Simulation summary

| Crystal | Symmetry | System | Functional | Remark | Result | lab value |
|---|---|---|---|---|---|---|
| Cd3S2Se | Fdd2 | (010) facet, 12.5 Å thick layer | r2SCAN | - | ionization energy 6.18 eV | - |
| Br2Cl4Cs2Ir | I4/mmm | - | MACE-MPA-0 (machine-learned potential) | - | bulk modulus B 8 GPa | - |
| Ga6MgZn | P4/mmm | neutral hydrogen in an interstitial position, periodic cell with 32 atoms | LDA+SOC | - | density of electronic states g(E) within roughly 0.4 eV on either side of the Fermi level 0.354 states/eV per atom | - |
| CuGaO8Sn3 | Cm | - | r2SCAN | - | density of electronic states g(E) within roughly 0.4 eV on either side of the Fermi level 0.375 states/eV per atom | - |
| AgAlAu2 | P4/mmm | - | LDA | - | theoretical band gap E_g 0.00 eV | - |
| CaPtZn3 | - | film with its surfaces parallel to the (110) planes, ~10 Å thick ({112} of the parent tetragonal lattice) | PBEsol | - | electron work function 4.06 eV | - |
| Pt2Se8SnTa | Pm | neutral native tantalum interstitial, supercell size: 24 atoms, reference: pure elements | r2SCAN | doubtful: it includes the strain energy of another functional's geometry | ΔE_f 0.78 eV | - |
| AgAlSe2 | P-4m2 | neutral vacant selenium site, periodic cell with 32 atoms | HSE06 | - | theoretical largest E_g near the Fermi energy 1.587 eV; theoretical HOMO-LUMO energy gap ΔE_HL 1.587 eV | undoped AgAlSe2 (I-42d): band gap 2.7 eV (powder, diffuse reflectance) |
| In5AlN3As3 | P31m | - | SCAN | - | density of electronic states g(E) within roughly 0.4 eV on either side of the Fermi level 0.195 states/eV per atom | - |
| Al3PdRh2 | P4/mmm | - | PET-OMAD-S (machine-learned potential) | - | elastic tensor component C44 101.3 GPa; isotropic Poisson ratio (VRH) 0.327 | - |
| HfS | I41md | (110) surface, 17.9 Å film | PBEsol | - | surface energy σ 1.85 J m⁻² | - |
| TaW5Mo2 | I4/mmm | neutral W-on-Mo antisite, 32-atom cell, from the pure elements | PET-MAD-S 1.6 (machine-learned potential) | - | ΔE_f -0.03 eV | - |
| Ag6In4Sr | P3 | - | PBEsol | - | density of electronic states g(E) within roughly 0.4 eV on either side of the Fermi level 0.387 states/eV per atom | - |
| TeZr | - | neutral zirconium antisite on the tellurium site in a sheet, periodic cell with 36 atoms | r2SCAN | doubtful | electron work function 3.81 eV | - |
| Pt3S4Se4Sn | Cm | ultrathin sheet, 1-layer | HSE06+D3(BJ) | doubtful | ionization energy 6.40 eV | - |
| SrInP | P4/nmm | (100) surface, 8.6 Å film | PBEsol | doubtful | electron work function 3.42 eV | - |
| MoNbS8Ta2 | Pmm2 | neutral vacant sulfur site (next to 2 Nb and 1 Ta), supercell size: 24 atoms, reference: pure elements | PET-OMAD-S (machine-learned potential) | doubtful: it includes the strain energy of another functional's geometry | ΔE_f 2.78 eV | - |
| La3Pd4 | R-3 | - | HISS | - | density of electronic states g(E) within roughly 0.4 eV on either side of the Fermi level 0.495 states/eV per atom | - |
| Sc3Ni4P4 | C2/m | neutral P vacancy (9-fold site), 33-atom cell, from the pure elements | HSE06 | doubtful: it includes the strain energy of another functional's geometry | ΔE_f 3.21 eV | - |
| D024 Pd3Ti | P6_3/mmc | platinum at the titanium position (site 1 of 2), site fraction 1/12 | r2SCAN | - | density of electronic states g(E) within roughly 0.4 eV on either side of the Fermi level 0.391 states/eV per atom | - |
| Sc2ZrTaNi8Ga4 | Imm2 | - | r2SCAN | - | mass density 8.213 g/cm³; ⟨d_NN⟩ 2.465 Å; unit-cell edge length a 4.035 Å; b lattice parameter 15.93 Å; c-axis lattice parameter 6.988 Å; mean bond length at the Zr site for 8-fold coordination 2.668 Å | - |
| Ga8Ni6Zn | R-3 | - | MACE-MPA-0 (machine-learned potential) | - | ΔE_f -0.39 eV per atom | - |
| Mo2Ta | P4/mmm | - | r2SCAN+SOC | - | density of electronic states g(E) within roughly 0.2 eV on either side of the Fermi level 0.439 states/eV per atom | - |
| SnAs | I4mm | (100) surface, 4.0 Å film | r2SCAN | - | ⟨d_NN⟩ 2.631 Å; film thickness (nucleus to nucleus) 1.871 Å; minimum interatomic distance 2.631 Å | - |